As measured, Ba2WO5 (Pnma) has a band gap of 3.9 eV (powder, UV-vis diffuse reflectance). At the revM06 level, Ba₂WO₅ (space group Pnma) shows a calculated widest gap near the Fermi level of 6.342 eV and a calculated gap between filled and empty levels of 6.342 eV.
At the HSE12s level, the (100) surface plane of RbBaBr₃ (space group Pmmn) (t_film = 4.9 Å) shows a calculated smallest direct gap of 5.191 eV.